{"formula": "cubic ScCo₂Al", "sg": "Fm-3m", "xc": "r²SCAN", "remark": "the magnetic order is undecided", "maximum atomic magnetic moment μ_max [μB]": 0.64, "μ0M [T]": 0.00, "magnitude of the spin polarisation P at the Fermi energy [%]": 0.00, "E(lowest non-FM order) − E(FM) [meV per magnetic atom]": -1}
{"formula": "trigonal BaSb₂O₆", "sg": "P-31m", "case": "(10-12) face", "xc": "r²SCAN", "E_surf [J m⁻²]": 0.88}
{"formula": "orthorhombic Mn₃Co₂RuAs₃", "sg": "Amm2", "xc": "r²SCAN", "bulk modulus [GPa]": 133}
{"formula": "tetragonal NaZn₂GaSe₄", "sg": "I-42m", "xc": "r2SCAN+rVV10", "ρ [g/cm³]": 4.61, "decomposition energy (negative if stable) [meV atom⁻¹]": 54, "atomisation energy per atom [eV atom⁻¹]": 3.16}
{"formula": "orthorhombic RbCu₂I₃", "sg": "Cmcm", "xc": "r2SCAN+rVV10", "bulk modulus [GPa]": 18}
{"formula": "K2ZnCr4O14·2H2O", "sg": "P-1", "xc": "r2SCAN+rVV10", "bulk modulus [GPa]": 33}
{"formula": "CaAl2Se2S2", "sg": "Ama2", "xc": "r²SCAN", "net magnetization [Bohr magnetons per atom]": 0.00}
{"formula": "monoclinic MnFe₃Al", "sg": "P2₁/c", "case": "(102) face", "xc": "r²SCAN", "workfunction [eV]": 4.63}
{"formula": "LaAl5", "sg": "P6/mmm", "xc": "r²SCAN", "E_f [eV atom⁻¹]": -0.29}
{"formula": "tetragonal LaCo₂Ge₂", "sg": "I4/mmm", "xc": "r²SCAN", "energy gain of noncollinear order over the lowest collinear state [meV per magnetic atom]": 0.0, "energy gain of noncollinear order at fixed geometry [meV per magnetic atom]": 0.0, "noncoplanar energy gain ΔE vs. the lowest collinear or coplanar spin arrangement [meV per magnetic atom]": 0.0, "E(trial's own order) − E(lowest order found, collinear or not) [meV per magnetic atom]": 0.0, "net magnetization per magnetic atom after relaxation of the spin directions [μB]": 0.00, "magnetization allowing for noncollinear spins [T]": 0.00}
{"formula": "monoclinic CsSnSbTe₃", "sg": "P2₁/m", "case": "gap: G0W0, wavelength: 589, thickness: 500", "xc": "r2SCAN+rVV10 with independent particles and G0W0's gap, where absorption reaches 1 per μm", "remark": "by direct transitions alone, 0.07 eV above the indirect gap", "photon energy at which the absorption coefficient reaches 1 μm⁻¹ [eV]": 1.40}
{"formula": "orthorhombic SbO₂", "sg": "Pna2₁", "measured": "band gap = 3.26 eV (powder, UV-vis absorption at room temperature)", "xc": "HSE", "calculated direct gap Eg^dir [eV]": 3.32}